{"compound": "PtFe", "space_group": "No. 166", "method": "CHGNet 0.3.0 (machine-learned potential)", "V/N [Å³ per atom]": 13.8, "expt.": "PtFe (P4/mmm): volume 13.70 Å³/atom (diffraction)"}